First-principles data

formula; space group; case; theory; remark; mean atomic volume [A^3/atom]; experiment
Cd2 Mg3 O8 Zn3; Cm, No. 8; at 6 GPa; r2SCAN; -; 12.4; -
FePt3Ni2; Cmmm; -; PBEsol; -; 13.1; -
Bi1 F6 Tl1; R-3, No. 148; -; PBEsol; doubtful: it relaxed to a cell whose proportions differ from the given one's by over 8%; 18.3; -
MoIr2Co; Cmcm; -; MACE-MPA-0 (machine-learned potential); -; 13.7; -
Cu1 Fe1 Ga2; P4/mmm, No. 123; -; PBEsol; -; 12.4; -
Ag4 Sc1 Sr2 Y1 Zn4; C2/m, No. 12; -; PBEsol; -; 22.0; -
Br1 O1 Y1; P4/nmm, No. 129; -; rev-vdW-DF2; -; 20.2; -
Hf2TaSe6; R-3; -1.6% biaxial strain in the (0001) plane; r2SCAN+D3(BJ); -; 23.3; -
FeNi; R-3m; -; SevenNet-l3i5 (machine-learned potential); -; 11.3; FeNi (P4/mmm): volume = 11.49 Å³/atom (diffraction)
Ge1 Mg2 O6 Si1; P1, No. 1; +0.75% axial strain in the [001] direction; r2SCAN; -; 10.7; -
Ag6 O7 Si2; P2/c, No. 13; -; PBEsol; -; 13.1; volume = 13.57 Å³/atom (diffraction)
Nb4TaC5; I4/m; -; BEEF-vdW; -; 11.3; -